Computed values

formula  symmetry  observed  method  result
Y5Ir2Pb  I4/mcm  -  r²SCAN+rVV10  ΔEf -0.76 eV atom⁻¹
SbO2F  Cc  -  HSE06  theoretical smallest direct gap 3.33 eV
barium zirconium selenide (BaZrSe2)  P4/mmm  -  r2SCAN  D_calc 5.61 g/cm^3; energy above the convex hull of competing phases 574 meV per atom; atomisation energy per atom 4.59 eV atom⁻¹; electronic density of states at the Fermi level N(EF) 0.49 per eV per atom
Re-Tc compound Re4Tc  R-3m  -  r2SCAN  V/N 14.6 Å³ per atom
calcium bromide (CaBr2)  P-31m  CaBr2 (Pnnm): volume 32.74 Å³/atom (diffraction)  r²SCAN+rVV10  V/N 31.9 Å³ per atom
CaGeP2S6  P21/c  -  HSE06  theoretical electronic band gap 3.14 eV
α-CaAlF5  -  -  r²SCAN, of the electrons alone, at long wavelengths  optical birefringence 0.005; index of refraction (n) 1.401
AlTeBr3Cl4  R3  -  r²SCAN+D4  bromine-79 nuclear quadrupole resonance (NQR) frequency 241.3 MHz
rubidium zirconium oxide (Rb2ZrO3)  Cmc21  -  r2SCAN  effective hole mass mh* along the direction of largest mass 36.99 m0; vertical energy spacing from the valence band edge to the next band below 0.19 eV; minimum energy separation to the next conduction band for states near the CBM 0.91 eV; smallest separation ΔE_min to the next band for near-edge hole states 0.02 eV
Rb3Ag3As2  R-3m  -  r²SCAN+rVV10 with independent particles and r²SCAN+rVV10's gap  IPA optical dielectric constant 7.84; polarization anisotropy of the absorption onset 0.69 eV
B2CN  P-4m2  -  r2SCAN  net magnetic moment μ 0.00 Bohr magnetons per atom
Na2TlBO3  P21/m  -  r2SCAN  ΔEf -1.91 eV atom⁻¹